Relaxed structures from a DFT study of interstitial Ni in In2O3 (Ia-3)

They can include metastable forms and reference structures, such as a clean host or a free molecule. Learned potentials proposed many of the starting structures, and made any amorphous part.

A periodic cell (In32NiO48, charge +2, atomic moments summing to 2 μB), relaxed in r2SCAN with forces of up to 0.12 eV/Å left:
81
Lattice="0 0 -10.1568 0 10.1568 0 10.1568 0 0" pbc="T T T"
In 10.141 0.025 -10.151
In 0.026 5.081 -10.141
O 3.639 1.357 -9.196
O 6.48 3.753 -9.219
O 1.45 6.417 -9.181
O 8.632 8.784 -9.08
O 9.18 1.448 -8.816
O 0.971 3.663 -8.806
O 6.161 6.607 -8.781
O 4.071 8.743 -8.842
O 1.325 9.219 -8.754
O 6.391 1.006 -8.743
O 3.754 4.149 -8.742
O 8.787 6.155 -8.633
In 5.038 2.552 -7.97
In 0.167 7.643 -7.933
In 2.874 0.027 -7.634
In 7.931 0.165 -7.59
In 7.303 4.911 -7.644
In 2.204 5.049 -7.6
Ni 7.617 7.617 -7.617
In 0.04 2.524 -7.264
In 4.911 7.59 -7.3
O 6.447 9.079 -6.601
O 1.324 0.928 -6.492
O 8.843 4.07 -6.49
O 3.752 6.013 -6.48
O 9.072 8.626 -6.453
O 4.107 1.413 -6.428
O 6.054 3.628 -6.418
O 1.006 6.49 -6.392
O 6.603 6.449 -6.155
O 3.628 8.816 -6.053
O 8.754 1.323 -6.015
O 1.439 3.718 -6.038
In 2.534 2.177 -5.061
In 0.022 5.055 -5.055
In 5.093 5.051 -5.082
In 10.151 10.141 -5.052
In 5.052 10.152 -5.093
In 7.635 2.872 -5.049
In 2.552 7.263 -5.037
In 7.588 7.931 -4.911
O 6.491 1.324 -4.148
O 3.659 3.729 -4.121
O 8.742 6.391 -4.071
O 1.411 8.806 -4.107
O 4.149 6.49 -3.753
O 6.013 8.754 -3.751
O 3.729 0.956 -3.659
O 0.956 1.417 -3.729
O 9.196 3.639 -3.719
O 6.428 4.107 -3.665
O 1.359 6.037 -3.64
O 8.816 9.179 -3.63
In 5.062 2.534 -2.899
In 0.029 7.598 -2.874
In 7.263 0.04 -2.552
In 2.178 0.015 -2.534
In 7.971 5.036 -2.525
In 2.9 5.061 -2.543
In 0.016 2.542 -2.177
In 5.049 7.634 -2.203
O 8.806 0.969 -1.413
O 6.038 1.437 -1.357
O 1.349 4.12 -1.418
O 6.418 6.053 -1.448
O 3.719 9.195 -1.438
O 4.122 3.658 -1.348
O 9.221 6.479 -1.326
O 0.928 8.742 -1.324
O 1.419 1.347 -0.955
O 3.666 6.427 -0.969
O 6.492 8.842 -1.006
O 8.743 3.752 -0.929
In 7.646 7.301 -0.166
In 5.055 0.021 -0.022
In 7.6 2.204 -0.028
In 2.544 2.9 -0.016
In 5.083 5.092 -0.025
In 2.525 7.969 -0.04

A periodic cell (In32NiO48, charge +1, atomic moments summing to 1.1 μB), relaxed in r2SCAN:
81
Lattice="0 0 -10.1568 0 10.1568 0 10.1568 0 0" pbc="T T T"
In 0.01 5.089 -10.141
O 3.65 1.356 -9.192
O 6.494 3.756 -9.194
O 1.447 6.421 -9.195
O 8.769 8.85 -9.212
O 9.191 1.47 -8.833
O 0.968 3.668 -8.811
O 6.143 6.58 -8.753
O 4.099 8.731 -8.825
O 1.371 9.23 -8.767
O 6.406 0.998 -8.744
O 3.753 4.141 -8.732
O 8.786 6.159 -8.649
In 5.054 2.545 -7.965
In 0.153 7.667 -7.972
In 2.889 0.019 -7.625
In 7.961 0.116 -7.64
In 7.273 4.961 -7.594
In 2.188 5.057 -7.608
Ni 7.617 7.617 -7.617
In 0.024 2.531 -7.268
In 4.924 7.566 -7.261
O 6.448 9.073 -6.584
O 1.325 0.935 -6.502
O 8.828 4.078 -6.49
O 3.706 6.003 -6.467
O 9.091 8.653 -6.481
O 4.11 1.408 -6.423
O 6.044 3.605 -6.401
O 0.978 6.502 -6.409
O 8.74 1.32 -6.04
O 1.428 3.72 -6.041
O 6.465 6.383 -6.021
O 3.63 8.812 -6.038
In 2.53 2.175 -5.069
In 0.008 5.065 -5.069
In 5.068 10.144 -5.093
In 10.139 10.141 -5.071
In 7.626 2.862 -5.05
In 5.062 5.034 -5.049
In 2.532 7.258 -5.044
In 7.573 7.91 -4.95
O 6.491 1.316 -4.137
O 3.636 3.719 -4.096
O 8.735 6.392 -4.079
O 1.401 8.808 -4.127
O 3.733 0.952 -3.665
O 0.955 1.414 -3.741
O 9.191 3.643 -3.73
O 4.111 6.494 -3.725
O 6.018 8.746 -3.742
O 8.807 9.171 -3.652
O 6.419 4.081 -3.633
O 1.342 6.032 -3.643
In 5.058 2.522 -2.882
In 0.019 7.604 -2.881
In 2.19 0.003 -2.552
In 7.272 0.03 -2.55
In 7.962 5.046 -2.527
In 2.888 5.073 -2.525
In 0.019 2.554 -2.195
In 5.059 7.629 -2.197
O 8.816 0.995 -1.444
O 1.345 4.124 -1.412
O 6.427 6.062 -1.425
O 0.966 8.739 -1.353
O 3.736 9.2 -1.434
O 6.043 1.432 -1.347
O 4.122 3.662 -1.336
O 9.216 6.487 -1.335
O 1.441 1.357 -0.982
O 3.676 6.425 -0.95
O 6.499 8.841 -0.998
O 8.743 3.76 -0.94
In 7.661 7.323 -0.126
In 0.015 0.042 -0.029
In 5.07 0.011 -0.008
In 7.609 2.214 -0.027
In 2.548 2.901 -0.008
In 5.095 5.092 -0.006
In 2.545 7.975 -0.033

A periodic cell (In32NiO48, charge +1, net moment 1 μB), relaxed in HSE06 with forces of up to 0.15 eV/Å left:
81
Lattice="0 0 -10.1568 0 10.1568 0 10.1568 0 0" pbc="T T T"
O 3.705 1.377 -9.23
O 6.485 3.741 -9.208
O 1.411 6.428 -9.216
O 8.752 8.766 -9.177
O 9.15 1.435 -8.829
O 0.967 3.676 -8.839
O 8.761 5.952 -8.804
O 6.04 6.501 -8.821
O 4.127 8.732 -8.835
O 6.41 0.974 -8.744
O 3.729 4.121 -8.748
O 1.387 9.3 -8.741
In 5.087 2.57 -7.984
In 10.07 7.392 -8.036
In 3.04 0.047 -7.66
In 7.91 0.007 -7.633
In 2.204 5.064 -7.62
In 7.233 5.062 -7.622
In 10.138 2.577 -7.304
In 5.075 7.611 -7.277
Ni 0.385 9.638 -7.095
O 1.411 1.04 -6.643
O 8.796 4.111 -6.512
O 3.71 6.074 -6.508
O 6.423 9.181 -6.489
O 4.153 1.449 -6.421
O 6.031 3.669 -6.426
O 0.943 6.46 -6.446
O 9.14 8.669 -6.407
O 1.412 3.726 -6.057
O 6.484 6.417 -6.056
O 3.668 8.836 -6.057
O 8.748 1.34 -6.019
In 5.083 0.009 -5.068
In 2.566 2.215 -5.109
In 7.594 2.903 -5.083
In 5.05 5.097 -5.085
In 10.148 5.065 -5.073
In 2.5 7.322 -5.104
In 7.566 7.931 -5.041
In 10.028 0.123 -4.778
O 6.505 1.349 -4.106
O 3.649 3.753 -4.121
O 8.727 6.419 -4.108
O 1.384 8.859 -4.067
O 4.08 6.53 -3.758
O 3.733 0.989 -3.668
O 1.01 1.493 -3.725
O 9.173 3.65 -3.745
O 6.403 4.122 -3.672
O 1.335 6.07 -3.681
O 6.028 8.744 -3.728
O 8.755 9.146 -3.591
In 5.071 2.561 -2.893
In 0.008 7.597 -2.861
In 2.879 5.098 -2.564
In 7.94 5.082 -2.556
In 2.224 0.018 -2.515
In 7.229 0.014 -2.517
In 10.151 2.57 -2.184
In 5.057 7.616 -2.207
O 8.814 0.975 -1.45
O 4.097 3.674 -1.36
O 1.346 4.117 -1.449
O 6.404 6.056 -1.441
O 3.741 9.193 -1.421
O 6.042 1.443 -1.35
O 9.176 6.495 -1.347
O 0.974 8.737 -1.32
O 1.414 1.356 -0.981
O 8.716 3.738 -0.997
O 3.642 6.431 -0.982
O 6.492 8.819 -0.972
In 0.001 5.052 -0.054
In 5.089 0.009 -0.024
In 10.137 0.009 -0.024
In 7.604 2.211 -0.018
In 2.542 2.893 -0.017
In 5.064 5.089 -0.017
In 7.588 7.265 -0.028
In 2.545 7.972 -0.004

A periodic cell (In32NiO48), relaxed in HSE06 with forces of up to 0.11 eV/Å left:
81
Lattice="0 0 -10.1568 0 10.1568 0 10.1568 0 0" pbc="T T T"
O 3.707 1.362 -9.231
O 6.485 3.738 -9.207
O 1.422 6.404 -9.219
O 8.733 8.796 -9.246
O 9.154 1.448 -8.852
O 0.961 3.671 -8.831
O 8.776 5.989 -8.803
O 6.038 6.501 -8.825
O 4.133 8.72 -8.836
O 1.352 9.215 -8.757
O 6.423 0.962 -8.746
O 3.728 4.111 -8.744
In 10.118 7.474 -8.056
In 5.095 2.551 -7.983
In 3.008 0.004 -7.68
In 2.194 5.062 -7.613
In 7.245 5.083 -7.633
In 7.953 10.152 -7.634
In 10.108 2.574 -7.3
In 5.081 7.613 -7.27
Ni 0.39 9.738 -6.851
O 1.46 1.096 -6.755
O 8.795 4.148 -6.516
O 3.714 6.072 -6.512
O 9.1 8.558 -6.548
O 6.425 9.188 -6.494
O 4.161 1.429 -6.43
O 6.019 3.69 -6.439
O 0.964 6.461 -6.447
O 1.404 3.722 -6.05
O 6.483 6.42 -6.055
O 3.674 8.826 -6.057
O 8.661 1.404 -6.038
In 5.091 0.003 -5.077
In 2.562 2.196 -5.131
In 7.57 2.927 -5.088
In 5.042 5.101 -5.092
In 10.149 5.075 -5.085
In 2.49 7.329 -5.103
In 7.602 7.939 -5.08
In 9.996 0.159 -4.698
O 6.49 1.352 -4.091
O 3.648 3.741 -4.13
O 8.732 6.424 -4.109
O 1.433 8.823 -3.989
O 4.077 6.516 -3.755
O 3.731 0.981 -3.676
O 1.027 1.521 -3.695
O 9.168 3.661 -3.743
O 6.394 4.129 -3.67
O 1.334 6.044 -3.678
O 6.034 8.73 -3.742
O 8.745 9.13 -3.567
In 5.062 2.553 -2.897
In 0.026 7.588 -2.855
In 2.877 5.086 -2.566
In 7.946 5.086 -2.56
In 2.232 0.014 -2.502
In 7.217 0.01 -2.515
In 10.151 2.586 -2.171
In 5.057 7.613 -2.216
O 8.816 0.983 -1.467
O 4.095 3.668 -1.36
O 1.346 4.121 -1.431
O 6.406 6.052 -1.44
O 9.18 6.486 -1.355
O 3.75 9.19 -1.415
O 6.037 1.441 -1.345
O 0.97 8.737 -1.315
O 1.42 1.357 -0.967
O 8.713 3.743 -0.99
O 3.646 6.425 -0.986
O 6.48 8.81 -0.984
In 5.098 -0.001 -0.014
In 10.142 0.006 -0.017
In 7.607 2.203 -0.017
In 2.539 2.89 0
In 5.063 5.085 -0.015
In 10.152 5.058 -0.033
In 7.598 7.268 -0.032
In 2.537 7.962 -0.009

A periodic cell (In32NiO48), relaxed in HSE06 with forces of up to 0.19 eV/Å left:
81
Lattice="0 0 -10.1568 0 10.1568 0 10.1568 0 0" pbc="T T T"
In 2.539 7.954 -10.152
O 3.701 1.364 -9.235
O 6.484 3.735 -9.211
O 1.409 6.421 -9.208
O 8.731 8.779 -9.231
O 0.97 3.685 -8.851
O 6.41 0.968 -8.76
O 9.143 1.436 -8.829
O 8.769 5.974 -8.787
O 6.032 6.498 -8.827
O 4.113 8.725 -8.841
O 3.73 4.118 -8.742
O 1.322 9.217 -8.648
In 5.091 2.562 -7.984
In 10.08 7.464 -8.024
In 3.033 0.033 -7.665
In 7.895 10.123 -7.665
In 2.2 5.084 -7.62
In 7.239 5.064 -7.63
In 10.138 2.609 -7.325
In 5.065 7.604 -7.279
Ni 0.32 9.871 -6.998
O 1.489 1.174 -6.744
O 8.79 4.088 -6.512
O 3.715 6.075 -6.509
O 9.079 8.625 -6.506
O 6.393 9.175 -6.503
O 4.179 1.434 -6.426
O 6.045 3.662 -6.431
O 0.944 6.493 -6.436
O 1.417 3.774 -6.051
O 6.484 6.408 -6.062
O 3.643 8.835 -6.056
O 8.82 1.28 -6.015
In 2.57 2.224 -5.131
In 7.61 2.884 -5.091
In 5.057 5.092 -5.091
In 10.15 5.076 -5.079
In 2.495 7.322 -5.098
In 7.581 7.927 -5.072
In 5.083 10.155 -5.072
In 10.019 0.113 -4.668
O 6.528 1.338 -4.118
O 3.656 3.749 -4.129
O 8.73 6.41 -4.114
O 1.383 8.86 -4.035
O 4.08 6.52 -3.759
O 3.743 0.985 -3.674
O 1.039 1.515 -3.706
O 9.176 3.648 -3.75
O 6.406 4.111 -3.676
O 1.339 6.074 -3.669
O 6.029 8.731 -3.742
O 8.742 9.102 -3.559
In 5.076 2.556 -2.904
In 0.016 7.58 -2.839
In 2.881 5.09 -2.566
In 7.941 5.075 -2.563
In 2.239 0.027 -2.498
In 7.221 0 -2.513
In -0.001 2.58 -2.174
In 5.056 7.608 -2.214
O 8.82 0.973 -1.463
O 6.039 1.435 -1.359
O 4.099 3.665 -1.364
O 1.347 4.122 -1.443
O 6.404 6.046 -1.446
O 3.742 9.184 -1.421
O 9.171 6.484 -1.346
O 0.984 8.737 -1.299
O 1.415 1.351 -0.956
O 8.719 3.738 -0.992
O 3.644 6.423 -0.983
O 6.479 8.808 -0.978
In 5.085 0.002 -0.029
In 10.136 0.004 -0.011
In 7.605 2.205 -0.026
In 2.545 2.897 -0.011
In 5.062 5.082 -0.019
In 10.154 5.066 -0.04
In 7.585 7.256 -0.03

A periodic cell (In32NiO48, charge +3, net moment 1 μB), relaxed in DD-RSH-CAM with forces of up to 0.20 eV/Å left:
81
Lattice="0 0 -10.1568 0 10.1568 0 10.1568 0 0" pbc="T T T"
O 3.648 1.359 -9.188
O 6.488 3.76 -9.207
O 1.405 6.426 -9.175
O 8.488 8.728 -9.002
O 4.018 8.764 -8.852
O 6.398 1.035 -8.757
O 9.198 1.418 -8.82
O 0.969 3.683 -8.812
O 6.124 6.604 -8.811
O 3.745 4.128 -8.748
O 1.289 9.215 -8.749
O 8.721 6.263 -8.451
In 5.036 2.544 -7.97
In 0.198 7.646 -7.876
In 2.868 0.039 -7.634
In 7.94 0.197 -7.61
In 7.294 4.879 -7.624
In 2.21 5.037 -7.6
Ni 7.617 7.616 -7.617
In 4.879 7.586 -7.358
In 0.042 2.532 -7.264
O 6.513 8.969 -6.783
O 1.333 0.948 -6.486
O 8.837 4.041 -6.476
O 3.789 6.018 -6.485
O 4.108 1.393 -6.422
O 6.036 3.658 -6.414
O 1.06 6.469 -6.382
O 9.11 8.629 -6.423
O 6.746 6.505 -6.232
O 3.672 8.807 -6.059
O 8.746 1.316 -6.027
O 1.429 3.717 -6.046
In 2.521 2.183 -5.06
In 5.045 5.009 -5.065
In 0.002 10.14 -5.053
In 4.994 0.008 -5.032
In 7.63 2.863 -5.043
In 0.025 5.054 -5.049
In 2.561 7.265 -5.027
In 7.656 7.936 -4.891
O 6.471 1.32 -4.137
O 3.652 3.714 -4.097
O 1.413 8.798 -4.095
O 8.771 6.395 -4.022
O 4.142 6.475 -3.76
O 6.035 8.747 -3.811
O 0.959 1.401 -3.731
O 9.183 3.646 -3.716
O 6.427 4.099 -3.685
O 3.711 0.983 -3.65
O 1.364 6.046 -3.633
O 8.824 9.184 -3.616
In 5.063 2.54 -2.881
In 0.04 7.599 -2.848
In 7.27 0.044 -2.552
In 2.177 0.012 -2.54
In 7.965 5.032 -2.526
In 2.9 5.064 -2.537
In 0.015 2.536 -2.196
In 5.038 7.634 -2.229
O 6.41 6.049 -1.461
O 8.807 0.977 -1.392
O 6.052 1.43 -1.361
O 1.366 4.093 -1.427
O 3.714 9.187 -1.444
O 4.119 3.675 -1.346
O 9.2 6.486 -1.267
O 0.936 8.758 -1.317
O 6.464 8.838 -1.055
O 1.426 1.362 -0.98
O 3.665 6.435 -0.983
O 8.763 3.756 -0.94
In 7.578 7.297 -0.186
In 5.053 0.022 -0.028
In 0.032 0.067 -0.012
In 7.605 2.213 -0.034
In 2.557 2.893 -0.017
In 0.084 5.068 -0.045
In 5.076 5.092 -0.024
In 2.517 7.968 -0.05

A periodic cell (In32NiO48, charge +2, net moment 2 μB), relaxed in DD-RSH-CAM:
81
Lattice="0 0 -10.1568 0 10.1568 0 10.1568 0 0" pbc="T T T"
O 3.505 1.35 -9.156
O 6.493 3.731 -9.182
O 1.415 6.43 -9.169
O 8.702 8.755 -9.179
Ni 1.239 1.244 -8.916
O 9.323 1.349 -8.822
O 1.007 3.495 -8.812
O 3.747 4.125 -8.763
O 6.065 6.492 -8.809
O 4.118 8.73 -8.789
O 1.341 9.325 -8.814
O 6.432 0.993 -8.749
O 8.827 6.016 -8.743
In 10.147 7.6 -7.953
In 5.072 2.557 -7.948
In 7.973 0.003 -7.614
In 2.216 5.071 -7.605
In 7.257 5.086 -7.615
In 3.02 10.042 -7.502
In 5.118 7.59 -7.257
In 10.042 2.663 -7.142
O 1.35 1.008 -6.669
O 3.741 6.045 -6.499
O 6.441 9.194 -6.498
O 4.125 1.399 -6.415
O 6.045 3.663 -6.422
O 8.771 4.167 -6.439
O 0.981 6.493 -6.432
O 9.2 8.759 -6.441
O 8.732 1.373 -6.045
O 1.4 3.747 -6.037
O 6.507 6.427 -6.048
O 3.723 8.771 -5.996
In 0.002 0.006 -5.096
In 5.112 0 -5.054
In 2.559 2.216 -5.092
In 0.002 5.108 -5.05
In 5.088 5.088 -5.074
In 2.547 7.257 -5.076
In 7.623 7.966 -5.08
In 7.59 2.906 -5.044
O 6.493 1.353 -4.098
O 3.664 3.741 -4.117
O 8.735 6.431 -4.107
O 1.42 8.827 -4.146
O 3.732 0.981 -3.67
O 0.995 1.413 -3.733
O 9.194 3.664 -3.721
O 6.427 4.114 -3.656
O 1.354 6.065 -3.669
O 4.115 6.506 -3.735
O 6.056 8.735 -3.731
O 8.816 9.198 -3.666
In 5.087 2.546 -2.905
In 10.148 7.599 -2.936
In 2.906 5.117 -2.572
In 2.21 10.146 -2.563
In 7.227 10.148 -2.563
In 7.967 5.082 -2.54
In 0.004 2.548 -2.191
In 5.084 7.622 -2.196
O 8.757 0.984 -1.462
O 4.167 3.722 -1.392
O 1.374 4.116 -1.431
O 6.432 6.055 -1.427
O 0.985 8.7 -1.408
O 3.722 9.199 -1.403
O 6.019 1.42 -1.336
O 9.199 6.495 -1.346
O 8.76 3.722 -0.963
O 3.665 6.441 -0.969
O 6.497 8.816 -0.964
O 1.349 1.339 -0.836
In 9.909 9.907 -0.255
In 2.663 3.016 -0.12
In 5.069 0.002 0
In 7.601 2.209 -0.016
In 0.008 5.067 -0.003
In 5.108 5.112 -0.005
In 7.6 7.226 -0.015
In 2.549 7.972 -0.003

A periodic cell (In32NiO48, charge +1, net moment 1 μB), relaxed in DD-RSH-CAM with forces of up to 0.14 eV/Å left:
81
Lattice="0 0 -10.1568 0 10.1568 0 10.1568 0 0" pbc="T T T"
O 3.711 1.381 -9.223
O 6.475 3.731 -9.206
O 1.39 6.437 -9.213
O 8.764 8.751 -9.177
O 6.416 0.974 -8.754
O 9.152 1.423 -8.816
O 0.97 3.682 -8.833
O 3.722 4.12 -8.753
O 8.753 5.949 -8.805
O 6.04 6.49 -8.814
O 4.131 8.743 -8.828
O 1.407 9.303 -8.775
In 5.087 2.569 -7.985
In 10.054 7.377 -8.033
In 3.045 0.048 -7.656
In 7.899 0.006 -7.637
In 2.2 5.068 -7.62
In 7.227 5.055 -7.623
In 10.144 2.581 -7.295
In 5.07 7.609 -7.274
Ni 0.391 9.675 -7.142
O 1.425 1.061 -6.625
O 8.79 4.104 -6.503
O 3.705 6.072 -6.498
O 0.937 6.455 -6.452
O 6.425 9.181 -6.484
O 4.156 1.441 -6.427
O 6.036 3.673 -6.43
O 9.143 8.692 -6.431
O 1.409 3.733 -6.054
O 6.476 6.423 -6.058
O 3.675 8.827 -6.053
O 8.769 1.331 -6.005
In 5.082 0.007 -5.066
In 2.566 2.216 -5.108
In 7.598 2.901 -5.079
In 5.054 5.096 -5.082
In 10.147 5.068 -5.073
In 2.503 7.316 -5.102
In 7.57 7.938 -5.051
In 10.027 0.118 -4.767
O 6.496 1.352 -4.104
O 3.659 3.748 -4.119
O 8.731 6.429 -4.107
O 1.371 8.857 -4.071
O 3.726 0.992 -3.674
O 1 1.484 -3.719
O 9.173 3.664 -3.738
O 6.412 4.117 -3.678
O 1.34 6.074 -3.687
O 4.079 6.517 -3.748
O 6.031 8.745 -3.725
O 8.751 9.152 -3.599
In 5.072 2.56 -2.894
In 0.007 7.595 -2.863
In 2.88 5.097 -2.56
In 7.942 5.082 -2.556
In 2.221 0.017 -2.519
In 7.224 0.01 -2.515
In 10.152 2.573 -2.181
In 5.056 7.616 -2.204
O 8.809 0.975 -1.44
O 6.045 1.433 -1.354
O 4.097 3.681 -1.365
O 1.347 4.117 -1.44
O 6.407 6.057 -1.433
O 9.174 6.485 -1.354
O 3.734 9.194 -1.417
O 0.976 8.745 -1.334
O 1.412 1.363 -0.986
O 8.725 3.73 -0.997
O 3.647 6.438 -0.98
O 6.483 8.813 -0.973
In 10.154 5.048 -0.053
In 5.087 0.009 -0.025
In 10.141 0.007 -0.032
In 7.607 2.206 -0.015
In 2.545 2.897 -0.018
In 5.062 5.088 -0.017
In 7.584 7.258 -0.03
In 2.542 7.976 -0.003

A periodic cell (In32NiO48), relaxed in DD-RSH-CAM with forces of up to 0.20 eV/Å left:
81
Lattice="0 0 -10.1568 0 10.1568 0 10.1568 0 0" pbc="T T T"
In 2.534 7.96 -10.154
O 8.729 8.784 -9.253
O 3.715 1.367 -9.23
O 6.478 3.734 -9.209
O 1.406 6.404 -9.222
O 6.413 0.97 -8.763
O 9.149 1.428 -8.839
O 0.963 3.683 -8.83
O 3.722 4.113 -8.752
O 8.764 5.98 -8.823
O 6.036 6.494 -8.822
O 4.13 8.732 -8.833
O 1.326 9.198 -8.706
In 10.097 7.444 -8.072
In 5.093 2.561 -7.986
In 3.027 0.013 -7.688
In 7.914 10.155 -7.655
In 2.196 5.066 -7.614
In 7.241 5.08 -7.637
In 10.108 2.588 -7.308
In 5.076 7.609 -7.269
O 1.467 1.089 -6.779
Ni 0.379 9.795 -6.83
O 9.139 8.598 -6.596
O 8.794 4.151 -6.514
O 3.713 6.069 -6.501
O 0.963 6.461 -6.455
O 6.432 9.18 -6.488
O 4.164 1.426 -6.435
O 6.025 3.697 -6.446
O 8.672 1.398 -6.051
O 1.401 3.713 -6.056
O 6.485 6.43 -6.061
O 3.677 8.824 -6.064
In 2.566 2.195 -5.129
In 7.576 2.922 -5.093
In 5.052 5.101 -5.092
In 10.153 5.076 -5.085
In 2.498 7.324 -5.096
In 7.618 7.945 -5.09
In 5.09 10.155 -5.073
In 9.985 0.183 -4.624
O 6.486 1.352 -4.093
O 3.66 3.737 -4.133
O 8.744 6.433 -4.115
O 1.433 8.819 -3.972
O 4.08 6.503 -3.751
O 3.73 0.983 -3.681
O 1.044 1.534 -3.665
O 9.171 3.668 -3.739
O 6.406 4.122 -3.682
O 1.344 6.042 -3.683
O 6.037 8.729 -3.743
O 8.734 9.12 -3.552
In 5.066 2.553 -2.901
In 0.033 7.583 -2.849
In 2.883 5.081 -2.565
In 7.947 5.087 -2.568
In 2.239 0.015 -2.491
In 7.208 0.005 -2.512
In 10.153 2.593 -2.159
In 5.055 7.61 -2.217
O 8.812 0.983 -1.459
O 6.039 1.434 -1.352
O 4.096 3.671 -1.365
O 1.354 4.119 -1.423
O 6.408 6.05 -1.441
O 9.178 6.476 -1.363
O 3.743 9.182 -1.404
O 0.975 8.741 -1.302
O 1.413 1.355 -0.954
O 8.717 3.738 -0.994
O 3.65 6.43 -0.985
O 6.466 8.805 -0.987
In 5.092 0.003 -0.026
In 7.606 2.202 -0.021
In 2.541 2.892 -0.001
In 5.064 5.084 -0.019
In 10.15 5.05 -0.043
In 7.588 7.262 -0.044
In 10.137 10.155 -0.014

A periodic cell (In32NiO48, net moment 2 μB), relaxed in DD-RSH-CAM with forces of up to 0.23 eV/Å left:
81
Lattice="0 0 -10.1568 0 10.1568 0 10.1568 0 0" pbc="T T T"
O 3.691 1.357 -9.218
O 6.485 3.731 -9.203
O 1.414 6.441 -9.191
O 8.71 8.772 -9.188
O 6.411 1.007 -8.816
O 0.974 3.709 -8.84
O 3.725 4.113 -8.751
O 8.783 5.989 -8.769
O 6.032 6.488 -8.819
O 4.084 8.731 -8.838
O 9.313 1.269 -8.705
O 1.27 9.218 -8.614
In 5.073 2.579 -7.975
In 10.1 7.462 -7.978
In 7.734 10.068 -7.708
In 3.029 0.022 -7.64
In 2.221 5.099 -7.62
In 7.239 5.074 -7.623
Ni 0.113 0.061 -7.399
In 10.153 2.737 -7.278
In 5.044 7.579 -7.281
O 1.489 1.145 -6.67
O 8.784 4.132 -6.472
O 3.723 6.062 -6.49
O 9.208 8.762 -6.459
O 6.385 9.136 -6.48
O 4.182 1.424 -6.425
O 6.059 3.663 -6.432
O 0.964 6.486 -6.417
O 8.885 1.296 -6.063
O 6.483 6.416 -6.058
O 3.655 8.82 -6.054
O 1.429 3.786 -6.034
In 2.576 2.229 -5.108
In 7.624 2.872 -5.084
In 5.076 5.081 -5.08
In 2.52 7.302 -5.077
In 5.071 10.153 -5.058
In 0.006 5.095 -5.046
In 7.578 7.92 -5.05
In 10.027 0.057 -4.743
O 6.532 1.325 -4.128
O 3.67 3.744 -4.117
O 8.735 6.421 -4.101
O 1.375 8.847 -4.068
O 3.739 0.992 -3.678
O 1.014 1.472 -3.727
O 9.184 3.657 -3.735
O 6.426 4.093 -3.678
O 1.35 6.071 -3.651
O 4.092 6.498 -3.747
O 6.031 8.73 -3.737
O 8.751 9.114 -3.559
In 5.078 2.557 -2.908
In 0.013 7.57 -2.845
In 2.888 5.078 -2.552
In 7.946 5.066 -2.551
In 2.236 0.017 -2.533
In 7.214 10.148 -2.518
In 0.01 2.573 -2.186
In 5.066 7.596 -2.21
O 8.783 0.986 -1.418
O 6.025 1.422 -1.378
O 4.097 3.657 -1.359
O 1.35 4.11 -1.426
O 6.414 6.04 -1.434
O 3.725 9.168 -1.435
O 9.169 6.478 -1.342
O 0.996 8.709 -1.313
O 1.406 1.334 -0.987
O 8.736 3.721 -0.976
O 3.661 6.413 -0.983
O 6.466 8.805 -0.97
In 5.046 0.006 -0.058
In 7.574 2.216 -0.06
In 10.119 10.11 -0.108
In 2.538 2.882 -0.013
In 0.002 5.077 -0.036
In 5.066 5.071 -0.02
In 7.582 7.246 -0.022
In 2.552 7.932 -0.012

A periodic cell (In32NiO48, charge +4), relaxed in HSE06:
81
Lattice="0 0 -10.1568 0 10.1568 0 10.1568 0 0" pbc="T T T"
O 3.625 1.367 -9.186
O 6.499 3.823 -9.217
O 1.429 6.412 -9.174
O 8.398 8.723 -8.927
O 3.996 8.767 -8.873
O 6.361 1.08 -8.767
O 9.173 1.428 -8.821
O 0.968 3.678 -8.811
O 3.765 4.159 -8.76
O 6.307 6.835 -8.723
O 1.254 9.217 -8.735
O 8.723 6.307 -8.4
In 5.014 2.57 -7.961
In 0.227 7.615 -7.871
In 2.852 0.046 -7.643
In 7.871 0.226 -7.618
In 7.364 4.85 -7.616
In 2.226 5.029 -7.591
Ni 7.617 7.617 -7.617
In 4.85 7.617 -7.363
In 0.064 2.506 -7.273
O 6.511 8.926 -6.833
O 1.312 0.917 -6.474
O 8.874 3.996 -6.466
O 3.824 6.016 -6.499
O 8.928 8.398 -6.511
O 4.11 1.398 -6.422
O 6.061 3.648 -6.413
O 1.081 6.466 -6.361
O 6.836 6.51 -6.306
O 3.649 8.821 -6.06
O 8.735 1.253 -6.017
O 1.453 3.71 -6.047
In 2.532 2.177 -5.061
In 5.042 4.989 -5.074
In 0.004 0.035 -4.99
In 4.991 0.003 -5.042
In 7.643 2.85 -5.03
In 0.044 5.033 -5.033
In 2.571 7.272 -5.014
In 7.618 7.871 -4.85
O 6.475 1.311 -4.159
O 3.644 3.715 -4.107
O 1.399 8.81 -4.109
O 8.767 6.36 -3.996
O 4.16 6.473 -3.765
O 6.016 8.734 -3.823
O 0.97 1.431 -3.716
O 9.186 3.625 -3.71
O 6.422 4.108 -3.679
O 3.716 0.97 -3.645
O 1.367 6.047 -3.625
O 8.821 9.173 -3.649
In 5.061 2.531 -2.899
In 0.047 7.59 -2.851
In 7.273 0.063 -2.57
In 2.178 0.016 -2.532
In 7.961 5.013 -2.507
In 2.899 5.06 -2.545
In 0.016 2.545 -2.178
In 5.03 7.642 -2.226
O 3.71 9.186 -1.452
O 8.812 0.968 -1.399
O 6.048 1.451 -1.367
O 4.107 3.644 -1.361
O 1.362 4.106 -1.432
O 6.413 6.06 -1.429
O 9.218 6.498 -1.254
O 0.917 8.759 -1.312
O 6.467 8.873 -1.081
O 1.433 1.361 -0.97
O 3.679 6.422 -0.969
O 8.76 3.765 -0.918
In 7.616 7.362 -0.227
In 5.074 5.041 -0.087
In 2.507 7.96 -0.064
In 5.034 0.043 -0.044
In 0.036 0.087 -0.004
In 7.591 2.226 -0.047
In 2.546 2.899 -0.017
In 0.087 5.073 -0.035
